DFT-r2SCAN gives Ga4InCuO8 in #216 a mean density of states in a window of roughly ±0.4 eV centred on E_F of 0.474 states/eV per atom, a spin polarization near E_F of -13.74 % and a highest spin magnetic moment among all atomic sites of 0.074 μ_B. DFT-PBEsol predicts that the (11-20) surface of BaHfAs2 in P63/mmc (4.0 Å film) has an electron affinity (EA) of 3.09 eV. DFT-PBEsol predicts that PbAgNa2Cl6 in #146 has a mean density of states in a window of roughly ±0.4 eV centred on E_F of 0.276 states/eV per atom. r2SCAN+rVV10 gives Sn replacing Cu in chalcopyrite copper gallium telluride in #122 (site fraction 1/8) a computed width of the largest electronic gap close to E_F of 0.347 eV and a computed E_LUMO − E_HOMO of 0.000 eV. Experimentally, undoped CuGaTe2 (chalcopyrite, I-42d) has a band gap of 1.23 eV. DFT-PBEsol gives Ni replacing Ir in PtCoIr in #107 (site fraction 1/18) (remark: doubtful) a total spin magnetic moment of the cell of 0.518 μ_B. DFT-PBEsol gives the (10-10) surface of Al3PAs2 in P63mc (6.9 Å film) an electron affinity (EA) of 3.94 eV. DFT (LDA) gives ordered Al0.5Ga0.5Se in #8 (remark: doubtful) an electron effective mass m* of 0.38 m_e. rev-vdW-DF2 gives Nb replacing Ta (next to 8 Ta) in MoTa7 in #12 (site fraction 1/28) a mean density of states in a window of roughly ±0.4 eV centred on E_F of 1.203 states/eV per atom. r2SCAN+rVV10 predicts that GaTi3CN in #164 has a mean density of states in a window of roughly ±0.4 eV centred on E_F of 0.391 states/eV per atom. DFT-PBEsol gives the neutral Zn self-interstitial in In5Zn2Zr4 in #10 (33-atom supercell) a mean density of states in a window of roughly ±0.4 eV centred on E_F of 0.406 states/eV per atom. DFT-HSE06 predicts that GaV4GeC2 in #187 (remark: doubtful: it includes the strain energy of another functional's geometry) has an E_form of -0.62 eV/atom. r2SCAN+D3(BJ) gives Ta3B2 in #127 a mean density of states in a window of roughly ±0.4 eV centred on E_F of 0.256 states/eV per atom. r2SCAN+SOC predicts that the InPt2Ca2(010) surface in #15 (11.3 Å slab) has an electron work function of 3.38 eV. DFT-HSE06 predicts that Mg replacing Co in ZnCoBa2N in #123 (site fraction 1/6) has an energy of substitution of -0.14 eV. DFT-HSE06 predicts that Co3C2Se2O10 in C2/m has a computed width of the largest electronic gap close to E_F of 3.829 eV, a computed E_LUMO − E_HOMO of 3.829 eV and a highest spin magnetic moment among all atomic sites of 2.721 μ_B. r2SCAN+rVV10 gives Ni2Sc3Mg in #123 a mean atomic volume of 18.1 Å^3/atom. DFT-HSE06 predicts that As replacing P (site 3 of 4) in ordered Ga0.4Al0.6P0.8Sb0.2 in #44 (site fraction 1/12) (remark: doubtful: it includes the strain energy of another functional's geometry) has an energy of substitution of 0.14 eV. DFT-r2SCAN predicts that Bi substituting for Ir in IrAl3 in P63/mmc (5.56% Bi) has a mean density of states in a window of roughly ±0.4 eV centred on E_F of 0.217 states/eV per atom. r2SCAN+D3(BJ) predicts that a neutral H vacancy in KHBr2 in P63/mmc (32-atom cell, from the pure elements) (remark: doubtful: it includes the strain energy of another functional's geometry) has a formation energy of 1.19 eV. DFT (LDA) predicts that the SnPb4Se5(110) surface in #12 (8.1 Å slab) (remark: doubtful: it includes the strain energy of another functional's geometry) has a surface energy γ of 0.53 J/m^2. DFT-r2SCAN gives the NbLi2O3(010) surface in #12 (8.8 Å slab) a surface energy γ of 1.76 J/m^2. DFT-HSE06 gives the (10-10) surface of Y3CuAl3Si2 in P-62m (11.9 Å film) (remark: doubtful: it includes the strain energy of another functional's geometry) a surface energy γ of 1.27 J/m^2. DFT-PBEsol predicts that copper germanium selenide (Cu2GeSe3) in #36 has a mean atomic volume of 21.3 Å^3/atom. In the lab, Cu2GeSe3 (Cc) shows a volume of 21.48 Å³/atom (293 K, diffraction). DFT-r2SCAN predicts that a neutral Ti-on-Ru antisite (next to 2 Al and 6 Ti) in Ti2Ru3RhAl2 in Pmm2 (32-atom cell, from the pure elements) has a formation energy of 1.80 eV. DFT-PBEsol predicts that Cd replacing In in In2PtMg6 in #157 (site fraction 1/12) has a mean density of states in a window of roughly ±0.4 eV centred on E_F of 0.357 states/eV per atom. DFT-HSE06 predicts that the Sn3CdTe4(110) surface in #123 (12.4 Å slab) (remark: doubtful) has a computed bandgap of 0.29 eV. When Sn3CdTe4 (rock salt, Fm-3m) is measured, the optical gap is 0.8 eV (film, 298 K, direct, approximate, optical transmission). BEEF-vdW predicts that PtW3 in #223 has an E_form of 0.05 eV/atom. DFT-r2SCAN gives Li replacing Au in ZnAg7Au3 in #143 (site fraction 1/9) a lattice parameter a of 5.724 angstrom, a c lattice constant of 6.955 angstrom, an average bond length at the dopant site (10 nearest neighbors) of 2.824 angstrom and a relative change in volume per atom of -0.350 %. r2SCAN+rVV10 predicts that a neutral vacancy on the N sublattice (site 1 of 5) in Ga8N7P in #8 (32-atom supercell, elemental reference states) has a formation energy of 3.22 eV. DFT-PBEsol predicts that the In3Ir(010) surface in #62 (12.5 Å slab) has a surface energy γ of 1.03 J/m^2. DFT (LDA) predicts that Ti5C3P2 in R-3m has a mean density of states in a window of roughly ±0.4 eV centred on E_F of 0.433 states/eV per atom. HSE12 gives a thin (001)-oriented layer of IrSbAs (~9 Å thick, indexed on the ordered crystal's axes, outermost As replaced by Bi) (remark: doubtful: this k-mesh is coarse for a metal) an electron work function of 4.63 eV.